First-principles data

When unstrained In2O3 (R-3c) is measured, the volume is 12.61 Å³/atom (diffraction). According to PBEsol, corundum-type indium(III) oxide (space group R3̄c, No. 167) (under uniaxial strain of +2.25% in the [112̄0] direction) has a cell volume per atom of 12.9 Å^3/atom.

According to PBEsol+D3(BJ)+SOC, CuAu-ordered AlGaAs2 (space group P-4m2) (+0.5% uniaxial strain along [100]) has a computed minimum direct energy gap of 1.085 eV.

At the WC level, a sheet of WTe2 (+2% uniaxial strain in its plane, at right angles to a shortest lattice vector) shows a DOS within ~0.2 eV of E_F of 0.189 states/eV per atom, an energy difference ΔE with respect to the unstrained lattice of 5.243 meV atom⁻¹ and a 2D uniaxial stress σ (positive in tension) of 2.106 N/m.

At the PBEsol level, Hf2ZrTiSi4 (space group Pmm2) shows a cell volume per atom of 16.6 Å^3/atom.

At the GW (G0W0@PBE) level, 1T-hafnium disulfide (space group P3̄m1, No. 164) shows a computed minimum direct energy gap of 2.759 eV.

According to PBE, In5P4As (space group Imm2) has a VRH shear modulus G of 29.90 GPa and an E_Hill of 76.31 GPa.

According to PBEsol, a free-standing 2D crystal of tantalum disulfide (TaS₂) (in the unit cell of TaSe₂) has a DOS within ~0.2 eV of E_F of 0.576 states/eV per atom.

According to rev-vdW-DF2, trigonal Ta₄WN₄Cl₄ (space group P3m1, No. 156) has an E_f of -0.53 eV atom⁻¹.